Relaxed structures from a DFT study of interstitial Mn in As2Se3 (P21/c)

They can include metastable forms and reference structures, such as a clean host or a free molecule. Learned potentials proposed many of the starting structures, and made any amorphous part.

A periodic cell (As24MnSe36, charge +3, atomic moments summing to 3.8 μB), relaxed in r2SCAN+rVV10 with forces of up to 0.16 eV/Å left:
61
Lattice="0 9.9959 0 0.1042 0 12.0943 12.9675 0 0.0064" pbc="T T T"
Mn 2.167 9.989 0.012
As 12.491 6.837 0.142
As 3.817 6.695 0.193
As 8.076 6.746 0.156
Se 4.448 8.812 1.138
Se 8.682 8.801 1.21
Se 0.243 8.878 1.335
Se 2.006 2.074 1.42
Se 6.238 1.989 1.464
Se 10.582 2 1.46
Se 6.478 5.922 1.832
Se 2.317 5.811 1.895
Se 11.008 6.015 1.867
As 6.013 8.021 2.9
As 10.259 8.09 2.887
As 1.87 7.906 2.985
As 4.843 3.017 3.203
As 9.23 3.047 3.178
As 0.299 2.972 3.304
Se 12.88 0.791 4.243
Se 4.238 0.903 4.197
Se 8.649 0.957 4.216
Se 0.346 7.016 4.628
Se 4.592 7.01 4.59
Se 8.916 6.987 4.588
Se 1.958 3.787 4.848
Se 10.975 3.778 4.77
Se 6.408 3.81 4.863
As 2.679 1.729 5.867
As 7.092 1.776 5.907
As 11.395 1.708 5.953
As 10.306 8.218 6.202
As 1.749 8.256 6.235
As 6.002 8.281 6.159
Se 10.984 6.181 7.246
Se 2.473 6.203 7.258
Se 6.426 6.209 7.336
Se 4.085 2.968 7.472
Se 8.48 3.006 7.522
Se 12.806 2.979 7.52
Se 8.749 9.037 7.893
Se 0.193 9.087 7.906
Se 4.511 9.194 7.867
As 4.13 7.015 8.805
As 8.164 6.948 8.93
As 12.552 6.973 8.906
As 2.559 2.075 9.114
As 7.142 1.906 9.228
As 11.388 1.968 9.213
Se 6.382 3.985 10.235
Se 2.118 4.167 10.21
Se 10.922 4.067 10.28
Se 6.813 7.993 10.648
Se 11.162 8.002 10.648
Se 2.428 7.913 10.687
Se 4.185 1.107 10.769
Se 8.718 1.185 10.903
Se 12.953 1.175 10.975
As 0.616 3.291 11.916
As 4.912 3.147 11.964
As 9.318 3.247 11.95

A periodic cell (As24MnSe36, charge +1, atomic moments summing to 4 μB), relaxed in r2SCAN+rVV10:
61
Lattice="0 9.9959 0 0.1042 0 12.0943 12.9675 0 0.0064" pbc="T T T"
As 8.053 6.733 0.146
As 12.444 6.703 0.133
As 3.794 6.607 0.18
Se 4.398 8.77 1.127
Se 8.714 8.784 1.18
Se 0.214 8.799 1.317
Se 2.005 2.171 1.449
Se 10.584 2.003 1.471
Se 6.241 2.051 1.454
Se 2.301 5.816 1.9
Se 6.474 5.943 1.854
Se 10.941 5.929 1.857
As 10.282 8.049 2.86
As 5.98 8.06 2.9
As 1.81 7.98 2.952
As 0.433 3.003 3.222
As 4.853 3.044 3.2
As 9.174 3.019 3.184
Se 12.899 0.841 4.164
Se 4.252 0.914 4.177
Se 8.583 0.908 4.196
Se 0.318 7.011 4.607
Se 4.597 7.019 4.602
Se 8.897 7.006 4.567
Se 10.772 3.788 4.841
Se 2.012 3.793 4.857
Se 6.423 3.815 4.873
As 2.703 1.731 5.869
As 11.386 1.71 5.88
As 7.067 1.76 5.908
As 1.707 8.239 6.215
As 10.317 8.211 6.179
As 5.991 8.259 6.207
Se 2.399 6.178 7.228
Se 6.606 6.184 7.249
Se 10.954 6.156 7.217
Se 12.781 2.949 7.484
Se 4.094 2.959 7.476
Se 8.483 2.963 7.525
Se 0.161 9.056 7.91
Se 4.481 9.126 7.926
Se 8.796 9.053 7.891
As 8.202 6.947 8.911
As 12.523 6.926 8.891
As 3.978 6.966 8.864
As 2.6 1.99 9.13
As 7.097 1.92 9.231
As 11.401 1.908 9.187
Se 6.439 4.041 10.234
Se 10.899 4.019 10.239
Se 2.111 4.153 10.184
Se 2.403 7.799 10.636
Se 11.137 7.919 10.638
Se 6.795 7.965 10.623
Se 4.195 1.172 10.768
Se 8.667 1.188 10.91
Se 12.977 1.197 10.964
As 0.615 3.362 11.902
As 9.321 3.237 11.952
As 4.935 3.267 11.958
Mn 2.256 9.984 12.089

A periodic cell (As24MnSe36, charge -1, atomic moments summing to 2.4 μB), relaxed in r2SCAN+rVV10 with forces of up to 0.14 eV/Å left:
61
Lattice="0 9.9959 0 0.1042 0 12.0943 12.9675 0 0.0064" pbc="T T T"
As 3.851 6.365 0.233
As 8.229 6.74 0.162
Mn 1.62 7.46 0.538
Se 4.515 8.552 1.116
Se 8.89 8.809 1.164
Se 0.036 9.136 1.279
Se 6.227 1.947 1.505
Se 1.941 2.036 1.523
Se 10.552 2.064 1.49
Se 11.053 5.908 1.809
Se 2.377 5.6 1.885
Se 6.816 5.844 1.93
As 6.095 7.972 2.837
As 10.47 8.038 2.828
As 1.637 8.473 2.855
As 4.831 3.012 3.206
As 0.531 3.069 3.229
As 9.115 3.055 3.2
Se 4.232 0.909 4.218
Se 8.572 0.923 4.203
Se 12.839 0.976 4.265
Se 4.636 7 4.548
Se 8.982 7.025 4.521
Se 0.36 7.065 4.45
Se 2.097 3.804 4.925
Se 6.377 3.796 4.897
Se 10.64 3.893 4.877
As 7.042 1.735 5.92
As 11.332 1.857 5.939
As 2.72 1.732 5.951
As 1.696 8.246 6.094
As 10.386 8.224 6.14
As 5.992 8.193 6.214
Se 2.328 6.24 7.246
Se 11.042 6.197 7.206
Se 6.623 6.163 7.284
Se 8.416 2.952 7.547
Se 4.123 2.938 7.565
Se 12.748 3.034 7.556
Se 0.08 9.175 7.7
Se 8.845 9.042 7.866
Se 4.486 9.144 7.889
As 12.628 7.086 8.835
As 8.27 6.934 8.891
As 3.694 7.166 9.048
As 2.707 1.901 9.274
As 7.028 1.906 9.263
As 11.361 1.963 9.252
Se 2.176 4.053 10.248
Se 10.678 4.068 10.206
Se 6.427 4.016 10.261
Se 2.11 8.407 10.404
Se 6.887 7.903 10.646
Se 11.206 7.969 10.609
Se 8.592 1.138 10.945
Se 12.894 1.212 10.943
Se 4.256 1.099 10.961
As 4.928 3.158 11.985
As 9.221 3.22 11.954
As 0.672 3.26 11.99
As 12.519 6.404 11.974

A periodic cell (As24MnSe36, charge -3), relaxed in r2SCAN+rVV10:
61
Lattice="0 9.9959 0 0.1042 0 12.0943 12.9675 0 0.0064" pbc="T T T"
As 3.578 6.25 0.105
As 8.399 6.778 0.172
Mn 1.454 7.423 0.582
Se 4.27 8.424 1.003
Se 9.04 8.836 1.203
Se 12.896 9.106 1.358
Se 2.023 1.894 1.503
Se 6.277 2 1.506
Se 10.594 2.133 1.473
Se 6.833 5.874 1.818
Se 11.065 5.874 1.849
Se 2.287 5.548 1.918
As 6.005 7.977 2.618
As 10.86 8.056 2.659
As 1.621 8.283 2.805
As 0.641 3.017 3.182
As 4.864 3.015 3.209
As 9.176 3.124 3.197
Se 4.318 0.874 4.18
Se 8.621 0.984 4.189
Se 12.879 0.961 4.289
Se 0.344 6.976 4.502
Se 4.764 6.963 4.468
Se 8.462 7.157 4.714
Se 10.759 3.933 4.829
Se 2.162 3.778 4.919
Se 6.387 3.842 4.914
As 2.785 1.676 5.905
As 7.081 1.773 5.913
As 11.386 1.9 5.946
As 6.457 7.954 5.944
As 1.658 8.244 6.111
As 10.133 8.267 6.121
Se 10.855 6.263 7.187
Se 2.355 6.329 7.355
Se 4.162 2.837 7.548
Se 8.454 2.997 7.532
Se 12.815 3.055 7.568
Se 6.257 6.25 7.592
Se 12.948 9.207 7.637
Se 8.702 9.114 7.939
Se 4.239 9.409 8.005
As 12.512 7.144 8.829
As 8.187 6.975 8.941
As 2.935 1.494 9.203
As 7.048 1.952 9.249
As 3.558 7.473 9.199
As 11.394 1.983 9.252
Se 2.349 3.894 10.244
Se 10.691 4.098 10.187
Se 6.443 4.06 10.273
Se 1.759 8.452 10.549
Se 11.155 7.932 10.614
Se 6.921 7.922 10.765
Se 8.612 1.181 10.945
Se 4.527 1.023 10.953
Se 12.872 1.26 10.964
As 9.239 3.273 11.936
As 4.885 3.162 11.96
As 0.846 3.291 11.98
As 12.777 6.284 12.001

A periodic cell (As24MnSe36, charge -3, atomic moments summing to 2.3 μB), relaxed in r2SCAN+rVV10 with forces of up to 0.14 eV/Å left:
61
Lattice="0 9.9959 0 0.1042 0 12.0943 12.9675 0 0.0064" pbc="T T T"
As 3.676 6.287 0.119
As 8.388 6.711 0.175
Mn 1.517 7.527 0.59
Se 4.423 8.44 1.027
Se 9.06 8.73 1.256
Se 12.889 9.141 1.388
Se 2.002 1.962 1.527
Se 6.256 1.977 1.528
Se 10.574 2.075 1.483
Se 11.146 5.796 1.727
Se 2.235 5.545 1.802
Se 6.843 5.803 1.837
As 6.101 7.939 2.651
As 10.784 7.862 2.777
As 1.647 8.605 2.876
As 0.607 3.034 3.218
As 4.874 3.035 3.232
As 9.142 3.086 3.189
Se 4.314 0.903 4.207
Se 8.622 0.957 4.223
Se 12.85 0.996 4.329
Se 4.765 6.947 4.45
Se 0.503 7.07 4.449
Se 10.702 3.988 4.795
Se 8.423 7.086 4.757
Se 2.148 3.821 4.933
Se 6.413 3.844 4.928
As 2.778 1.722 5.924
As 7.063 1.763 5.929
As 11.347 1.971 5.964
As 6.402 7.942 5.982
As 10.123 8.213 6.062
As 1.731 8.3 6.127
Se 10.926 6.22 7.132
Se 2.371 6.348 7.344
Se 4.165 2.869 7.565
Se 8.429 2.981 7.556
Se 12.79 3.092 7.588
Se 6.17 6.231 7.623
Se 12.945 9.23 7.607
Se 8.707 9.04 7.929
Se 4.26 9.445 7.977
As 12.525 7.133 8.748
As 8.155 6.902 8.909
As 2.929 1.512 9.208
As 11.383 1.974 9.249
As 3.588 7.502 9.175
As 7.031 1.906 9.262
Se 10.6 4.057 10.184
Se 2.347 3.904 10.251
Se 6.46 4.024 10.286
Se 1.84 8.555 10.499
Se 11.17 7.917 10.593
Se 6.944 7.872 10.761
Se 4.511 1.029 10.969
Se 8.586 1.111 10.959
Se 12.866 1.268 10.966
As 12.619 6.327 11.808
As 4.891 3.158 11.976
As 9.202 3.202 11.958
As 0.815 3.321 11.97

A periodic cell (As24MnSe36, charge -2, atomic moments summing to 1.7 μB), relaxed in r2SCAN+rVV10:
61
Lattice="0 9.9959 0 0.1042 0 12.0943 12.9675 0 0.0064" pbc="T T T"
As 3.647 6.251 0.109
As 8.361 6.736 0.177
Mn 1.506 7.479 0.583
Se 4.323 8.431 1.008
Se 9.033 8.788 1.21
Se 12.894 9.136 1.381
Se 2.001 1.95 1.506
Se 6.274 1.982 1.512
Se 10.581 2.103 1.475
Se 11.119 5.842 1.804
Se 6.819 5.857 1.841
Se 2.259 5.562 1.864
As 6.032 7.979 2.651
As 10.777 7.981 2.714
As 1.608 8.434 2.874
As 0.601 3.027 3.204
As 4.866 3.027 3.207
As 9.148 3.1 3.186
Se 4.31 0.896 4.187
Se 8.606 0.974 4.197
Se 12.844 0.985 4.306
Se 0.405 7.037 4.506
Se 4.772 6.98 4.482
Se 8.472 7.144 4.735
Se 10.716 3.95 4.814
Se 2.14 3.798 4.922
Se 6.396 3.834 4.912
As 2.78 1.706 5.912
As 7.069 1.767 5.925
As 11.346 1.93 5.961
As 6.443 7.967 5.982
As 1.717 8.277 6.145
As 10.134 8.263 6.119
Se 10.902 6.243 7.168
Se 2.373 6.321 7.341
Se 4.17 2.869 7.544
Se 8.449 2.988 7.54
Se 12.795 3.07 7.572
Se 6.242 6.221 7.585
Se 12.971 9.204 7.662
Se 8.72 9.06 7.968
Se 4.263 9.418 7.98
As 12.545 7.094 8.759
As 8.165 6.912 8.939
As 2.932 1.552 9.202
As 7.046 1.93 9.248
As 11.385 1.984 9.249
As 3.619 7.464 9.156
Se 2.325 3.904 10.244
Se 10.667 4.086 10.195
Se 6.469 4.046 10.269
Se 1.861 8.492 10.517
Se 11.196 7.896 10.617
Se 6.916 7.889 10.761
Se 8.607 1.149 10.945
Se 12.888 1.238 10.941
Se 4.514 1.034 10.95
As 9.221 3.235 11.947
As 12.61 6.308 11.877
As 4.921 3.155 11.964
As 0.803 3.272 11.957

A periodic cell (As24MnSe36, charge -2, atomic moments summing to 3 μB), relaxed in r2SCAN+rVV10 with forces of up to 0.14 eV/Å left:
61
Lattice="0 9.9959 0 0.1042 0 12.0943 12.9675 0 0.0064" pbc="T T T"
As 8.281 6.723 0.148
As 3.803 6.421 0.251
Mn 1.524 7.484 0.527
Se 4.552 8.564 1.163
Se 8.914 8.79 1.18
Se 12.914 9.168 1.326
Se 1.992 2.026 1.537
Se 6.218 1.962 1.515
Se 10.558 2.054 1.489
Se 11.009 5.896 1.747
Se 2.258 5.553 1.785
Se 6.839 5.834 1.906
As 6.146 7.957 2.841
As 10.526 8.055 2.835
As 1.612 8.597 2.829
As 4.833 3.031 3.221
As 9.123 3.039 3.203
As 0.578 3.05 3.24
Se 4.251 0.927 4.242
Se 8.58 0.906 4.215
Se 12.854 0.976 4.295
Se 0.42 7.091 4.421
Se 4.654 7.002 4.55
Se 8.988 6.992 4.506
Se 2.126 3.833 4.934
Se 6.396 3.81 4.902
Se 10.639 3.911 4.87
As 7.042 1.743 5.918
As 11.336 1.878 5.94
As 2.728 1.753 5.966
As 10.394 8.185 6.11
As 1.697 8.264 6.087
As 6.015 8.176 6.218
Se 11.046 6.171 7.198
Se 6.597 6.148 7.317
Se 2.343 6.272 7.263
Se 4.127 2.946 7.59
Se 8.409 2.942 7.561
Se 12.75 3.029 7.569
Se 13.022 9.182 7.685
Se 8.863 9.029 7.844
Se 4.498 9.157 7.87
As 12.617 7.099 8.833
As 8.278 6.937 8.888
As 3.682 7.215 9.082
As 11.379 1.887 9.238
As 2.692 1.893 9.288
As 7.017 1.903 9.277
Se 10.652 3.991 10.165
Se 6.412 4.016 10.268
Se 2.19 4.061 10.255
Se 2.088 8.477 10.385
Se 11.177 7.927 10.594
Se 6.906 7.892 10.655
Se 12.905 1.214 10.942
Se 4.237 1.1 10.983
Se 8.565 1.113 10.963
As 9.222 3.207 11.942
As 12.488 6.294 11.927
As 4.907 3.173 11.997
As 0.704 3.282 12.014

A periodic cell (As24MnSe36, atomic moments summing to 3.1 μB), relaxed in r2SCAN+rVV10 with forces of up to 0.13 eV/Å left:
61
Lattice="0 9.9959 0 0.1042 0 12.0943 12.9675 0 0.0064" pbc="T T T"
As 8.217 6.721 0.141
Mn 1.57 7.389 0.117
As 3.871 6.49 0.289
Se 4.486 8.626 1.16
Se 8.854 8.798 1.153
Se 0.336 9.013 1.39
Se 6.218 1.963 1.506
Se 10.561 2.029 1.499
Se 1.93 2.212 1.515
Se 11.025 5.954 1.81
Se 6.787 5.868 1.91
Se 2.267 5.877 2.019
As 10.428 8.078 2.834
As 6.111 7.98 2.861
As 1.822 8.136 3.028
As 4.836 3.017 3.221
As 9.114 3.022 3.203
As 0.487 3.109 3.259
Se 4.205 0.911 4.214
Se 8.556 0.889 4.195
Se 12.863 0.959 4.209
Se 8.989 6.997 4.506
Se 0.303 7.049 4.599
Se 4.7 6.957 4.561
Se 6.388 3.778 4.911
Se 10.636 3.833 4.897
Se 2.063 3.839 4.951
As 7.05 1.714 5.925
As 2.705 1.76 5.947
As 11.343 1.781 5.922
As 6.091 8.182 6.171
As 10.341 8.214 6.16
As 1.681 8.269 6.195
Se 11.022 6.171 7.2
Se 6.611 6.144 7.29
Se 2.379 6.256 7.269
Se 8.439 2.917 7.552
Se 4.112 2.974 7.559
Se 12.731 2.963 7.56
Se 12.988 9.181 7.739
Se 4.582 9.157 7.814
Se 8.799 9.024 7.879
As 12.566 7.076 8.828
As 8.25 6.904 8.906
As 3.845 7.175 8.979
As 7.02 1.921 9.269
As 11.358 1.867 9.262
As 2.699 1.963 9.279
Se 10.703 3.987 10.197
Se 2.093 4.1 10.247
Se 2.255 8.506 10.212
Se 6.473 4.058 10.254
Se 6.865 7.897 10.643
Se 11.128 8.012 10.582
Se 8.575 1.127 10.949
Se 4.238 1.172 10.977
Se 12.915 1.165 10.978
As 12.359 6.399 11.903
As 4.97 3.216 11.978
As 9.23 3.194 11.966
As 0.569 3.268 11.96

A periodic cell (As24MnSe36, atomic moments summing to 4.6 μB), relaxed in r2SCAN+rVV10:
61
Lattice="0 9.9959 0 0.1042 0 12.0943 12.9675 0 0.0064" pbc="T T T"
As 8.057 6.734 0.138
As 12.488 6.676 0.124
As 3.742 6.532 0.164
Se 4.361 8.754 1.122
Se 8.751 8.777 1.172
Se 0.239 8.838 1.361
Se 10.581 1.991 1.468
Se 6.235 2.095 1.455
Se 2.042 2.189 1.457
Se 10.959 5.892 1.824
Se 2.258 5.797 1.868
Se 6.478 5.972 1.853
As 10.315 8.015 2.843
As 5.947 8.096 2.876
As 1.827 8.048 2.954
As 0.457 2.983 3.222
As 9.179 3.006 3.188
As 4.856 3.065 3.21
Se 12.9 0.829 4.178
Se 4.271 0.93 4.195
Se 8.578 0.903 4.22
Se 8.908 6.99 4.543
Se 0.329 7.021 4.592
Se 4.596 7.03 4.588
Se 10.775 3.787 4.84
Se 2.015 3.795 4.865
Se 6.441 3.833 4.876
As 2.708 1.729 5.882
As 11.381 1.714 5.895
As 7.059 1.78 5.921
As 1.702 8.24 6.2
As 10.325 8.188 6.164
As 5.995 8.257 6.194
Se 10.937 6.136 7.216
Se 2.398 6.178 7.222
Se 6.602 6.186 7.252
Se 4.085 2.947 7.489
Se 12.781 2.939 7.501
Se 8.47 2.977 7.547
Se 0.141 9.038 7.889
Se 4.475 9.14 7.913
Se 8.802 9.057 7.865
As 12.523 6.904 8.882
As 3.956 6.986 8.867
As 8.197 6.96 8.907
As 2.585 1.919 9.126
As 11.429 1.873 9.212
As 7.066 1.955 9.25
Se 10.897 3.995 10.24
Se 2.153 4.169 10.215
Se 6.418 4.079 10.265
Se 2.367 7.782 10.627
Se 11.143 7.874 10.636
Se 6.797 7.979 10.625
Se 4.17 1.134 10.724
Se 8.63 1.188 10.921
Se 13.013 1.218 10.967
As 0.668 3.44 11.921
As 9.318 3.234 11.956
As 4.893 3.293 11.967
Mn 2.253 9.986 12.086

A periodic cell (As24MnSe36, charge +2, atomic moments summing to 4.6 μB), relaxed in r2SCAN+rVV10:
61
Lattice="0 9.9959 0 0.1042 0 12.0943 12.9675 0 0.0064" pbc="T T T"
Mn 2.164 9.993 0.015
As 8.084 6.752 0.145
As 3.813 6.664 0.184
As 12.434 6.769 0.16
Se 4.433 8.788 1.12
Se 8.707 8.805 1.193
Se 0.167 8.799 1.317
Se 6.242 2.01 1.46
Se 10.587 2.009 1.481
Se 1.991 2.179 1.479
Se 2.305 5.832 1.905
Se 6.513 5.936 1.851
Se 10.941 5.95 1.883
As 6.001 8.034 2.904
As 10.264 8.057 2.879
As 1.789 7.93 2.971
As 4.859 3.041 3.204
As 9.191 3.04 3.192
As 0.394 3.014 3.26
Se 12.9 0.844 4.2
Se 4.245 0.921 4.18
Se 8.607 0.921 4.189
Se 0.312 6.999 4.637
Se 4.61 7.016 4.607
Se 8.896 7.003 4.587
Se 10.81 3.797 4.845
Se 2 3.809 4.869
Se 6.426 3.815 4.871
As 2.705 1.746 5.871
As 11.385 1.719 5.906
As 7.099 1.767 5.904
As 1.725 8.243 6.23
As 10.304 8.225 6.198
As 6.011 8.269 6.202
Se 2.432 6.183 7.236
Se 10.97 6.177 7.239
Se 6.587 6.192 7.265
Se 4.117 2.99 7.466
Se 8.501 2.985 7.522
Se 12.787 2.972 7.501
Se 0.188 9.069 7.923
Se 4.497 9.143 7.909
Se 8.793 9.06 7.915
As 4.036 6.975 8.847
As 8.204 6.947 8.92
As 12.54 6.948 8.905
As 2.64 2.057 9.132
As 7.136 1.931 9.231
As 11.398 1.952 9.205
Se 6.455 4.034 10.228
Se 2.125 4.156 10.198
Se 10.884 4.048 10.259
Se 2.439 7.816 10.629
Se 6.811 7.98 10.631
Se 11.157 7.98 10.649
Se 4.259 1.191 10.79
Se 8.692 1.184 10.918
Se 12.968 1.2 10.992
As 0.617 3.325 11.92
As 4.961 3.221 11.952
As 9.312 3.238 11.967

A periodic cell (As24MnSe36, atomic moments summing to 3.1 μB), relaxed in r2SCAN+rVV10 with forces of up to 0.11 eV/Å left:
61
Lattice="0 9.9959 0 0.1042 0 12.0943 12.9675 0 0.0064" pbc="T T T"
As 3.74 6.768 0.094
As 12.418 6.774 0.143
As 8.028 6.794 0.15
Se 0.132 8.82 1.16
Se 4.363 8.783 1.207
Se 8.646 8.834 1.22
Se 1.952 1.934 1.487
Se 10.564 2.017 1.487
Se 6.283 2.051 1.497
Se 2.125 5.861 1.705
Se 6.51 5.872 1.816
Se 10.885 5.97 1.865
As 1.697 7.959 2.816
As 10.303 8.108 2.83
As 5.793 7.874 2.976
As 0.543 2.939 3.202
As 4.875 3.083 3.21
As 9.207 3.093 3.204
Se 8.589 1.009 4.237
Se 12.883 0.858 4.257
Se 4.382 0.96 4.266
Se 4.247 6.629 4.354
Se 0.214 6.993 4.532
Se 8.939 7.112 4.584
Se 2.097 3.749 4.854
Se 6.426 3.945 4.865
Se 10.808 3.853 4.857
As 11.378 1.795 5.939
As 7.115 1.934 5.95
As 2.83 1.752 5.968
As 1.555 8.216 6.157
As 10.383 8.292 6.186
As 6.237 8.763 6.175
Mn 4.211 7.477 6.659
Se 6.748 6.506 7.071
Se 2.19 6.047 7.226
Se 10.988 6.218 7.23
Se 12.813 2.981 7.539
Se 4.127 3.12 7.549
Se 8.52 3.15 7.552
Se 0.17 9.079 7.923
Se 4.813 9.492 7.897
Se 9 9.161 7.991
As 8.223 7.058 8.916
As 3.764 6.597 8.975
As 12.484 6.981 8.959
As 7.106 2.082 9.239
As 2.786 2.015 9.277
As 11.38 1.994 9.251
Se 2.113 4.08 10.33
Se 10.848 4.106 10.286
Se 6.522 4.176 10.279
Se 2.541 7.996 10.504
Se 6.756 8.016 10.608
Se 11.074 7.992 10.651
Se 12.92 1.127 10.905
Se 4.377 1.231 10.925
Se 8.636 1.236 10.914
As 0.619 3.14 12.004
As 5.008 3.285 11.982
As 9.298 3.273 11.982

A periodic cell (As24MnSe36, charge -1, atomic moments summing to 2.4 μB), relaxed in r2SCAN+rVV10 with forces of up to 0.21 eV/Å left:
61
Lattice="0 9.9959 0 0.1042 0 12.0943 12.9675 0 0.0064" pbc="T T T"
As 12.325 6.746 0.142
As 3.771 6.761 0.125
As 8.101 6.769 0.16
Se 0.029 8.803 1.166
Se 4.378 8.806 1.177
Se 8.72 8.818 1.218
Se 1.917 1.954 1.466
Se 6.29 1.972 1.481
Se 10.574 2.039 1.497
Se 6.448 5.899 1.75
Se 2.212 5.91 1.821
Se 10.86 5.919 1.869
As 1.609 8.025 2.825
As 5.973 7.992 2.84
As 10.159 7.971 3.019
As 0.543 3.045 3.162
As 4.868 3.003 3.182
As 9.183 3.174 3.159
Se 4.294 0.881 4.211
Se 12.831 0.969 4.187
Se 8.67 1.053 4.2
Se 8.624 6.82 4.428
Se 0.205 7.053 4.584
Se 4.538 7.05 4.577
Se 2.126 3.806 4.827
Se 6.385 3.858 4.821
Se 10.784 4.046 4.754
As 2.759 1.751 5.887
As 7.131 1.799 5.919
As 11.352 1.973 5.857
As 1.633 8.232 6.189
As 5.99 8.274 6.165
As 10.555 9.124 6.289
Mn 9.11 7.333 6.817
Se 2.311 6.174 7.203
Se 6.779 6.164 7.194
Se 11.042 5.932 7.27
Se 12.898 2.927 7.508
Se 4.16 2.967 7.496
Se 8.45 3.149 7.507
Se 8.677 9.656 7.586
Se 0.115 9.004 7.934
Se 4.49 9.066 7.897
As 12.478 6.84 8.913
As 3.865 6.955 8.885
As 8.306 6.546 9.043
As 2.773 1.923 9.218
As 7.111 2.029 9.228
As 11.426 1.96 9.196
Se 2.184 4.024 10.243
Se 6.445 4.076 10.319
Se 10.864 4.058 10.262
Se 6.97 7.959 10.514
Se 11.029 7.906 10.574
Se 2.462 7.954 10.59
Se 4.341 1.114 10.876
Se 12.976 1.145 10.876
Se 8.676 1.201 10.878
As 0.638 3.186 11.946
As 4.94 3.148 11.989
As 9.329 3.243 11.956

A periodic cell (As24MnSe36, charge -2, atomic moments summing to 3 μB), relaxed in r2SCAN+rVV10 with forces of up to 0.11 eV/Å left:
61
Lattice="0 9.9959 0 0.1042 0 12.0943 12.9675 0 0.0064" pbc="T T T"
As 12.591 6.785 0.03
As 8.029 6.335 0.13
As 3.913 6.761 0.162
Se 0.232 8.83 1.121
Se 4.455 8.859 1.237
Se 9.042 9.105 1.166
Se 10.635 2.171 1.444
Se 6.241 1.891 1.491
Se 1.918 2.072 1.472
Se 6.494 5.505 1.693
Se 11.037 5.969 1.701
Se 2.347 5.902 1.841
Mn 8.028 7.315 2.435
As 10.435 8.096 2.722
As 1.772 8.034 2.815
As 5.958 8.619 3.06
As 4.844 2.97 3.192
As 0.499 3.088 3.193
As 9.164 3.063 3.161
Se 8.574 0.92 4.162
Se 12.91 0.95 4.182
Se 4.19 0.909 4.294
Se 0.345 7.054 4.538
Se 4.679 7.108 4.505
Se 10.712 3.831 4.848
Se 8.441 6.687 4.799
Se 6.38 3.798 4.858
Se 2.028 3.914 4.875
As 7.081 1.732 5.878
As 11.358 1.759 5.883
As 2.674 1.858 5.939
As 10.013 8.088 6.017
As 6.071 8.119 6.213
As 1.777 8.224 6.151
Se 10.932 6.176 7.164
Se 2.374 6.2 7.268
Se 6.402 6.083 7.433
Se 8.476 2.922 7.5
Se 4.147 2.991 7.536
Se 12.744 2.982 7.504
Se 0.173 9.124 7.782
Se 8.697 8.978 7.903
Se 4.476 9.109 7.902
As 12.517 7.025 8.781
As 8.114 6.885 8.979
As 3.939 7.039 8.963
As 7.082 1.841 9.195
As 11.372 1.938 9.23
As 2.768 1.957 9.252
Se 6.534 3.973 10.213
Se 2.187 4.08 10.249
Se 10.749 4.064 10.189
Se 11.163 7.963 10.577
Se 2.523 8.012 10.707
Se 6.834 7.895 10.75
Se 8.649 1.105 10.861
Se 4.326 1.154 10.917
Se 12.949 1.205 10.915
As 9.234 3.226 11.902
As 0.633 3.277 11.938
As 5.024 3.195 11.965

A periodic cell (As24MnSe36, charge -3, atomic moments summing to 2.4 μB), relaxed in r2SCAN+rVV10:
61
Lattice="0 9.9959 0 0.1042 0 12.0943 12.9675 0 0.0064" pbc="T T T"
As 12.25 6.691 0.131
As 3.712 6.81 0.13
As 8.021 6.876 0.111
As 0.651 3.643 0.648
Se 4.339 8.897 1.149
Se 0.033 8.743 1.179
Se 8.681 8.912 1.19
Se 6.229 2.095 1.396
Se 2.016 1.882 1.522
Se 11.038 1.402 1.811
Se 6.498 6.008 1.823
Se 2.313 5.963 1.918
Se 10.707 5.951 1.869
As 5.888 8.111 2.844
As 1.512 8.035 2.913
As 10.23 8.085 2.884
As 9.485 2.727 3.104
As 0.441 2.803 3.104
As 4.862 3.062 3.15
Se 4.314 0.957 4.186
Se 8.626 0.808 4.307
Se 0.145 6.87 4.544
Se 8.832 7.046 4.603
Se 4.509 7.064 4.554
Se 2.035 3.847 4.724
Se 6.589 3.85 4.693
Se 0.248 0.543 4.794
Se 10.928 3.632 4.836
As 2.743 1.863 5.863
As 7.082 1.857 5.906
As 11.512 1.616 6.079
As 1.54 8.145 6.146
As 10.297 8.199 6.21
As 5.793 8.337 6.232
Se 10.856 6.108 7.248
Se 6.566 6.259 7.193
Se 2.018 6.015 7.292
Se 4.337 3.126 7.351
Se 8.505 3.042 7.516
Se 12.721 2.954 7.705
Se 4.183 9.003 7.847
Se 12.997 8.969 7.852
Se 8.787 9.116 7.909
As 3.62 6.658 8.92
As 12.453 6.864 8.93
As 8.108 7.014 8.883
As 2.814 2.339 9.102
As 7.029 2.112 9.237
As 11.617 1.508 9.373
Se 6.367 4.229 10.189
Se 2.349 4.402 10.184
Se 10.854 4.399 10.405
Se 2.341 7.897 10.617
Se 11.054 7.999 10.63
Se 6.713 8.079 10.589
Se 4.307 1.298 10.764
Se 0.344 1.055 10.873
Se 8.616 1.47 10.95
Mn 11.612 2.539 11.781
As 4.864 3.309 11.895
As 9.308 3.571 11.962
